Simulation summary

Mo3AsP2 (space group R32), R32 order with 58% unlike pairs; DFT-PBEsol; D(E) averaged from about 0.4 eV below to about 0.4 eV above EF 0.423 states/eV per atom; relative energy vs. the R32 ordering with 67% heteroatomic pairs -13.54 meV per atom
Sr2HfIrO6 (space group C2/m, no. 12), P = 10 GPa; vdW-DF2; magnetic moment 0.10 μB per atom
Hf2Ga3Si (space group Fddd, no. 70); SevenNet-0 (machine-learned potential); arithmetic mean of the Voigt and Reuss shear moduli 28.96 GPa; Hill-averaged Young's modulus 79.71 GPa; isotropic Poisson ratio (VRH) 0.376; longitudinal sound speed in the polycrystalline material 3.937 km/s; transverse elastic wave velocity in the polycrystal 1.754 km/s; Debye temperature ΘD from the average sound velocity 227.1 K
FeCo2Sn (space group P4/mmm, no. 123), +1.6% biaxial (001) strain at constant perpendicular cell length; DFT (r2SCAN); magnetic moment 1.48 μB per atom; vs experiment: FeCo2Sn (Fm-3m): saturation moment per atom = 1.295 μB (film, 5 K, magnetometry)
CoSnF6 (space group I4/m, no. 87), in the ferromagnetic phase; DFT-PBEsol (remark: doubtful: the run may have ended in a false, metastable or unconverged electronic or spin state); D(E) averaged from about 0.4 eV below to about 0.4 eV above EF 0.523 states/eV per atom; spin polarisation in the vicinity of the Fermi level -99.99 %
Fe7InCN (space group P4_2/mmc, no. 131); DFT-PBEsol; D(E) averaged from about 0.4 eV below to about 0.4 eV above EF 1.123 states/eV per atom; spin polarisation in the vicinity of the Fermi level -28.47 %; maximum local spin moment 3.085 Bohr magnetons; total energy with respect to the F-43m-ordered phase 0.463 meV per atom
thortveitite-type Zn2V2O7, +3.6% shear deformation between [010] and [100]; MGGAC; calculated smallest direct gap 3.022 eV
Ni3Co (space group P6_3/mmc, no. 194); DFT-PBEsol; D(E) averaged from about 0.2 eV below to about 0.2 eV above EF 1.534 states/eV per atom; spin polarisation in the vicinity of the Fermi level -79.31 %; maximum local spin moment 1.723 Bohr magnetons; MAE per atom (> 0 for easy axis) 0.064 meV per atom; Ku 0.979 MJ/m³; orbital moment of the most magnetic element 0.082 Bohr magnetons; vs experiment: Ni3Co (alloy, Fm-3m): ordered moment = 1.9 μB (for Co, neutron diffuse scattering)
Fe2Al (space group P-3m1, no. 164); PBEsol+DMFT; largest long-lived d-shell local moment in the paramagnetic state 1.704 Bohr magnetons; largest equal-time local magnetic moment of any d shell 2.272 Bohr magnetons
NbTaCr2C4 (space group R-3m, no. 166); DFT-PBEsol; D(E) averaged from about 0.2 eV below to about 0.2 eV above EF 0.589 states/eV per atom; spin polarisation in the vicinity of the Fermi level 35.48 %; maximum local spin moment 1.667 Bohr magnetons
Rb2CuAuI6 (space group I4/mmm, no. 139); DFT (LDA) (remark: doubtful: it includes the strain energy of another functional's geometry); ΔHf -0.91 eV atom⁻¹
Co3Cu2AgSb6 (space group R-3, no. 148); PET-OMat-S (machine-learned potential) (remark: without LO-TO splitting); highest-frequency Γ mode without LO–TO splitting 219 cm^-1
PtBi2SnO6 (space group R3), on the lattice of PtIn2SnO6; MGGAC; D(E) averaged from about 0.2 eV below to about 0.2 eV above EF 0.401 states/eV per atom
AgMgPS2O2 (space group C2, no. 5); GW (G0W0 from r2SCAN); calculated VBM–CBM gap 4.26 eV
C4H12Cl2PtS2 (space group P2_1/c, no. 14), P = 1 GPa; HSE06+D3; longest C–neighbour distance in the first coordination sphere 1.089 angstrom; ΔV/V0 -7.112 %
RbAgF6 (space group R-3, no. 148); DFT-PBEsol; elastic modulus C44 4.27 GPa; isotropic Poisson ratio (VRH) 0.301; longitudinal sound speed in the polycrystalline material 2.468 km/s; transverse elastic wave velocity in the polycrystal 1.318 km/s; Debye temperature ΘD from the average sound velocity 174.7 K
Ba2WCuO6 (space group I4/mmm), +1% biaxial strain in the (001) plane; hybrid DFT (HSE06); calculated VBM–CBM gap 2.95 eV
alpha-Li3N, under biaxial strain of +1.2% in the (0001) plane; DFT-PBEsol (remark: without LO-TO splitting); highest-frequency Γ mode without LO–TO splitting 693 cm^-1
Sn2BiSbTe5 (space group P1, no. 1), P1 ordered phase, 67% dissimilar pairs; BLYP (remark: doubtful: it includes the strain energy of another functional's geometry); total energy with respect to the Cm-ordered phase 4.917 meV per atom
Fe2MnNi (space group Fm-3m); hybrid DFT (HSE06); ΔHf 0.14 eV atom⁻¹
Ta5Cr2 (space group C2/m, no. 12), in the Ta5Mo2 lattice; DFT (r2SCAN); Debye temperature ΘD from the average sound velocity 257.6 K
Cs2RbFeF6 (space group I4/m), spins ferromagnetic; LDA+U; maximum local spin moment 4.281 Bohr magnetons
SnO2 (space group Ama2, no. 40); TASK (remark: doubtful); orientationally averaged effective hole mass (harmonic average) 2.851 mₑ
Ba2Al2O5 (space group Immm, no. 71); evGW0@r2SCAN; calculated VBM–CBM gap 4.81 eV
NbRuSi (space group Pnma, no. 62); PET-OMat-S (machine-learned potential); arithmetic mean of the Voigt and Reuss shear moduli 88.60 GPa; Hill-averaged Young's modulus 234.0 GPa; isotropic Poisson ratio (VRH) 0.321; longitudinal sound speed in the polycrystalline material 6.402 km/s; transverse elastic wave velocity in the polycrystal 3.289 km/s; Debye temperature ΘD from the average sound velocity 444.6 K
Cr2VNb2N5 (space group P1, no. 1), ordered, space group P1; GAM (remark: doubtful: it includes the strain energy of another functional's geometry); ΔHf -0.14 eV atom⁻¹
GaSbO4 (space group P2/c); DFT (r2SCAN) (remark: doubtful); orientationally averaged effective hole mass (harmonic average) 4.735 mₑ
RuGe (space group P6/mmm), on the lattice of FeGe; DFT (r2SCAN); elastic modulus C13 178.8 GPa; elastic modulus C33 374.5 GPa; elastic modulus C44 73.86 GPa; maximum local spin moment 0.884 Bohr magnetons; isotropic Poisson ratio (VRH) 0.386; longitudinal sound speed in the polycrystalline material 6.390 km/s
FePd2Ni5 (space group I4/mmm, no. 139), P = 1.5 GPa; PET-OMat-S (machine-learned potential); V/N 12.0 Å^3/atom
FeRuPt4Ni4 (space group P4mm); r2SCAN+rVV10; magnetic moment 0.81 μB per atom
NiPt3 (space group P4/mmm, no. 123); rSCAN (remark: not the ground state); D(E) averaged from about 0.2 eV below to about 0.2 eV above EF 0.788 states/eV per atom; avg. Fermi velocity vF 4.881 10⁵ m/s; spin polarisation in the vicinity of the Fermi level -36.35 %; maximum local spin moment 1.049 Bohr magnetons
Sc2HfZr3Zn6 (space group I4mm, no. 107), under biaxial strain of -2% in the (001) plane; DFT (r2SCAN); εzz (z normal to the (001) plane) 3.090 %